DFT results

| Crystal | Symmetry | experiment | Method | Result |
|---|---|---|---|---|
| Cd$_2$HgMg$_3$Se$_6$ | P3m1 | - | r²SCAN | m$_e$* 0.14 m_e |
| Pb$_3$Y | Pm-3m | volume 27.89 Å³/atom (diffraction) | r²SCAN | volume 29 Å^3/atom |